Simulation summary

monoclinic B₄TeSe₃ in Pm, No. 6 was studied in HSE06+D3, where its theoretical least direct gap equals 2.47 eV and its density equals 5.08 g/cm³.
Within DFT-HSE06, CdZnS2 in I-42d is found to have a theoretical least direct gap of 2.64 eV.
orthorhombic barium dihydroxide in Pnma, No. 62 was studied in DFT-HSE06, where its theoretical least direct gap equals 5.91 eV.
orthorhombic BaGa₂SiTe₆ in I222, No. 23 was studied in DFT-HSE06, where its theoretical least direct gap equals 0.82 eV.
Cs6LaSc(AsO4)4 in C2/m was studied in PBE0, where its theoretical least direct gap equals 6.49 eV and its density equals 4.79 g/cm³.
cubic Sr₂OsH₆ in Fm3̄m, No. 225 was studied in DFT-HSE06, where its theoretical least direct gap equals 3.73 eV.
monoclinic CuTe₂I in P2₁/c, No. 14 was studied in DFT-HSE06, where its theoretical least direct gap equals 1.62 eV. Experiment gives CuTe2I (P21/c) an optical gap of 1.2 eV (single crystal, 298 K, spectral reflectance).
hexagonal Rb₂PtH₆ in P6₃mc, No. 186 was studied in DFT-HSE06, where its theoretical least direct gap equals 5.49 eV.
Within DFT-HSE06, trigonal PbBiSbO₆ in P312, No. 149 is found to have a theoretical least direct gap of 2.98 eV.
monoclinic copper(I) perrhenate in P2/c, No. 13 was studied in r2SCAN+rVV10, where its theoretical least direct gap equals 0.36 eV.
cubic Au₄TiTe₄ in P4̄3m, No. 215 was studied in DFT-HSE06, where its theoretical least direct gap equals 1.18 eV.
Within DFT-HSE06, hexagonal Cs₂LiScBr₆ in P6̄m2, No. 187 is found to have a theoretical least direct gap of 3.21 eV.
NaCl-type caesium hydride was studied in DFT-HSE06, where its theoretical least direct gap equals 3.26 eV. Measurements on it find a band gap of 4.4 eV (at zero pressure).
Within DFT-HSE06, GeS2 in P42/nmc is found to have a theoretical least direct gap of 2.44 eV.
Within DFT-HSE06, rhombohedral TlGaF₆ in R3̄, No. 148 is found to have a theoretical least direct gap of 4.85 eV.
monoclinic KCuSc₂Te₄ in P2/m, No. 10 was studied in DFT-r2SCAN, where its theoretical least direct gap equals 0.85 eV.
Ba2P2S6 in P21/c was studied in DFT-HSE06, where its theoretical least direct gap equals 4.30 eV. As measured, it has a band gap of 4.3 eV (powder, 295 K, UV-vis diffuse reflectance).
orthorhombic BiZr₂F₁₁ in Ibam, No. 72 was studied in DFT-HSE06, where its theoretical least direct gap equals 6.62 eV.
Within DFT-HSE06, LiZnVO4 in R-3 is found to have a theoretical least direct gap of 5.12 eV.
Within HSE06+D3, orthorhombic CuSe₃Br in Pmna, No. 53 is found to have a theoretical least direct gap of 1.90 eV, a density of 5.42 g/cm³ and an energy above competing phases of -6 meV/atom.
Within DFT-HSE06, monoclinic Rb₃MoO₄(OH) in C2, No. 5 is found to have a theoretical least direct gap of 4.66 eV.
Within DFT-HSE06, Ag3InF6 in P21/c is found to have a theoretical least direct gap of 2.73 eV.
Within DFT-r2SCAN, MgIn2Ga2O7 in P63mc is found to have a theoretical least direct gap of 2.64 eV.
α-ZrNI in Pmmn was studied in DFT-HSE06, where its theoretical least direct gap equals 2.15 eV.
hexagonal BaAgP in P6₃/mmc, No. 194 was studied in DFT-PBE, where its theoretical least direct gap equals 0.33 eV.
rhombohedral CuSbI in R3̄m, No. 166 was studied in HSE06+D3, where its theoretical least direct gap equals 1.65 eV and its density equals 6.23 g/cm³.
tetragonal RbNaS in P4/nmm, No. 129 was studied in DFT-HSE06, where its theoretical least direct gap equals 3.54 eV.
chalcopyrite ZnSnAs2 in I-42d was studied in HSE06+D3, where its theoretical least direct gap equals 0.91 eV, its density equals 5.68 g/cm³ and its energy above competing phases equals -68 meV/atom. In the lab, ZnSnAs2 (I-42d) shows a band gap of 0.73 eV and a density of 5.53 g/cm³ (chalcopyrite, pycnometric).
Within DFT-HSE06, α-potassium fluotantalate is found to have a theoretical least direct gap of 7.96 eV and a theoretical band gap with spin-orbit coupling of 7.89 eV.
tetragonal ZnAl₂Sb₂I₂ in P4̄m2, No. 115 was studied in DFT-HSE06, where its theoretical least direct gap equals 1.20 eV.